formula & space group & case & method & remark & result & observed \\
\hline
mercury aluminum telluride (HgAl₂Te₄) & No. 82 & - & PET-OMAD-S (machine-learned potential) & - & elastic stiffness constant C44 25.92 GPa; Poisson's ratio (Hill) 0.247; longitudinal acoustic velocity (polycrystalline average) 3.014 km/s; polycrystalline shear wave velocity 1.748 km/s; θ_D from elastic constants 182.7 K & - \\
ZrRuPtSi2 & I-4m2 & - & LAK & - & DOS within ~0.2 eV of E_F 0.341 states/eV per atom & - \\
potassium fluoride (KF) & No. 225 & - & DFT-PBEsol & - & volume 18.7 A^3/atom & volume = 19.11 Å³/atom (diffraction) \\
hexagonal close-packed Re & - & +1.2% biaxial strain in the (0001) plane & PET-MAD-S 1.6 (machine-learned potential) & - & volume 14.9 A^3/atom & unstrained Re (P63/mmc): volume = 14.71 Å³/atom (diffraction) \\
hcp Li & P63/mmc & -3% uniaxial strain along [0001] & DFT-r2SCAN & doubtful: the k-mesh, or the interpolation on it, may be too coarse & E(ε) − E(0) 2.050 meV atom⁻¹; stress along the uniaxial loading direction (positive for tension) -0.567 GPa & - \\
CsCl-type MgRh & Pm-3m & - & DFT-r2SCAN & - & room-temperature resistivity 4.4 micro-ohm cm & - \\
ordered Sc₀.₅Ga₀.₅N & No. 115 & - & DFT-PBEsol & - & VRH shear modulus G 51.37 GPa; Hill Young's modulus E_H 139.3 GPa; elastic stiffness constant C11 278.6 GPa; elastic stiffness constant C12 69.87 GPa; elastic stiffness constant C13 135.4 GPa & - \\
BN & No. 216 & at 16 GPa & WC & - & volume 5.7 A^3/atom & BN (F-43m) at ambient pressure: volume = 5.91 Å³/atom (diffraction) \\